Calculated properties

| Compound | Space group | Method | Computed band gap [eV] | observed |
|---|---|---|---|---|
| BaCdSbH | P-3m1 | G0W0 with spin-orbit coupling | 1.26 | - |
| Li$_4$(BH$_4$)Cl$_3$ | Cmc2$_1$ | HSE | 7.68 | - |
| Hg2ICl | I4mm | HSE06+D3 | 2.57 | - |
| MoP$_2$ | Cmc2$_1$ | r2SCAN+rVV10 | 0.00 | band gap 0 eV (orthorhombic Cmc21, metallic, no gap) |